## C38-type manganese aluminum germanide
GGA-PBEsol results
mean atomic volume: 14 Å³ per atom
experiment: volume = 15.15 Å³/atom (diffraction)

## Na2Sb2Th (P-3m1), [1-100]–[11-20] shear strain: +2.25%
HISS results
calculated energy band gap: 1.3 eV